Simulation summary

Compound & Symmetry & System & experimental value & Method & Remark & Result \\
\hline
Y$_4$RuCo & I422 & on the lattice of Sc4RuCo & - & hybrid DFT (HSE06) & - & electronic density of states near the Fermi level (within about 0.2 eV) 0.794 states/eV per atom \\
BiNbO4 & P-1 & - & a = 5.538, b = 7.618, c = 7.932 Å (single crystal, single-crystal X-ray diffraction, on the paper's own axes); BiNbO4 (phase not stated): density = 7.297 g/cm³ (from XRD lattice parameters) & DFT (r2SCAN) & - & lattice parameter along the a axis 5.544 Å; b lattice parameter 7.652 Å; c-axis length 7.969 Å; theoretical density 7.365 g/cm^3; average nearest-neighbor distance 1.976 Å; mean separation ⟨d⟩ between bismuth and its 6 closest neighbors 2.418 Å \\
MgCdZn$_5$O$_7$ & R3m & - & - & DFT (r2SCAN) & - & directionally averaged hole effective mass (harmonic mean) 0.799 mₑ \\
Ba$_2$SrNa & F$\bar{4}$3m & on the lattice of Ba2SrCa & - & rev-vdW-DF2 & - & electronic density of states near the Fermi level (within about 0.2 eV) 1.488 states/eV per atom \\
ordered Hg$_{0.5}$Zn$_{0.5}$Te & I$\bar{4}$2d & - & - & SCAN & - & calculated band gap E$_g$ 0.21 eV \\
ZrRhPt & P6$_3$/mmc & - & - & DFT-PBEsol & without LO-TO splitting & top zone-centre optical mode 200 cm-1 \\
WAu$_4$ & R$\bar{3}$m & - & - & hybrid DFT (HSE06) & - & formation energy 0.24 eV atom⁻¹ \\
wurtzite AlP & P6$_3$mc & at 3 GPa & AlP (F-43m) at ambient pressure: band gap = 2.45 eV (300 K, indirect absorption edge) & hybrid DFT (HSE06) & - & calculated band gap E$_g$ 2.65 eV \\
ZnCN$_2$ & R$\bar{3}$m & - & - & PET-MAD-S 1.6 (machine-learned potential) & - & B$_0$ 119 GPa \\
Hf$_3$InB & Pm$\bar{3}$m & - & - & optPBE-vdW & - & electronic density of states near the Fermi level (within about 0.2 eV) 0.507 states/eV per atom; Hill shear modulus 84.04 GPa; E$_{Hill}$ 206.0 GPa; elastic stiffness coefficient c$_{11}$ 277.5 GPa; elastic stiffness coefficient c$_{12}$ 48.82 GPa; elastic stiffness coefficient c$_{44}$ 68.26 GPa \\
CaCuSn & P4/nmm & - & - & r2SCAN+SOC & - & electronic density of states near the Fermi level (within about 0.2 eV) 0.490 states/eV per atom \\
Mg3Cd4S5Se2 & R3m & - & - & DFT (r2SCAN) & - & directionally averaged hole effective mass (harmonic mean) 0.580 mₑ \\
CaCdCu$_4$O$_6$ & Pmm2 & -1.5% biaxial strain in the (100) plane & - & HSE12s & - & electronic density of states near the Fermi level (within about 0.4 eV) 0.207 states/eV per atom; energy difference ΔE with respect to the unstrained lattice 2.094 meV per atom; mean in-plane stress (negative in compression) -1.907 GPa \\
ordered KNa$_{0.5}$Li$_{0.5}$S$_{0.5}$Se$_{0.5}$ & Pmm2 & +1% biaxial strain in the (100) plane & - & DFT (r2SCAN) & - & lattice parameter along the a axis 4.522 Å; b lattice parameter 4.598 Å; c-axis length 7.409 Å; theoretical density 2.362 g/cm^3; average nearest-neighbor distance 2.917 Å; distance from potassium to the closest atom in its first coordination shell 3.263 Å \\
HfCuSn & P$\bar{6}$m2 & - & - & SevenNet-l3i5 (machine-learned potential) & - & average volume per atom 19.0 Å^3/atom \\
Sr$_2$AlO$_3$H & I4mm & at 12 GPa & - & DFT (r2SCAN) & - & relative change in volume ΔV/V$_0$ -8.902 % \\